Q: What does DFT (PBEsol) give for Pt2Mo-type VNi2?
A: The formation energy is -0.26 eV per atom.

Q: What does PET-MAD-S 1.6 (machine-learned potential) give for Zn4Se3Te [Amm2]?
A: The formation energy is -0.78 eV per atom.

Q: What does rev-vdW-DF2 give for CaCd2C3N6 [C2/m]?
A: The formation energy is -0.33 eV per atom.

Q: What does optB88-vdW give for CrReO4 [P-43m] (remark: doubtful: it includes the strain energy of another functional's geometry)?
A: The formation energy is -1.68 eV per atom.

Q: What does revTPSS give for Cu4Zn2HfTiSe8 [C2] (remark: doubtful: it includes the strain energy of another functional's geometry)?
A: The formation energy is -0.50 eV per atom.

Task: estimate the DFT (PBE) result for W4Ge3Si5 [Amm2] (remark: doubtful: it includes the strain energy of another functional's geometry).
Answer: formation energy -0.15 eV per atom

Task: estimate the DFT (PBE) result for SrCu2Sb2 [P4/nmm] (remark: doubtful: it includes the strain energy of another functional's geometry).
Answer: formation energy -0.39 eV per atom

Task: estimate the MACE-MPA-0 (machine-learned potential) result for Y2Hf2O7 [C2/m].
Answer: formation energy -3.67 eV per atom

Q: What does DFT-LDA give for a sheet of Fe2SSe [P4mm] (1 layer) (remark: doubtful: it includes the strain energy of another functional's geometry)?
A: The formation energy is -0.51 eV per atom.

Task: estimate the PBE+D3 result for Sb2Se3 [Pnma] (remark: doubtful: it includes the strain energy of another functional's geometry).
Answer: formation energy -0.26 eV per atom
As measured, it has a formation enthalpy of -128 kJ/mol (at 298.15 K, by direct synthesis calorimetry).

Q: What does MACE-MPA-0+D3(BJ) (machine-learned potential) give for MgGeO3 [Cm]?
A: The formation energy is -2.18 eV per atom.
In the lab, MgGeO3 (phase not stated) shows a formation enthalpy of -1208.3 kJ/mol, or -2.5046 eV/atom (298 K).

Q: What does DFT-LDA give for Zr3NbMo2N6 [Cm] (remark: doubtful: it includes the strain energy of another functional's geometry)?
A: The formation energy is -1.40 eV per atom.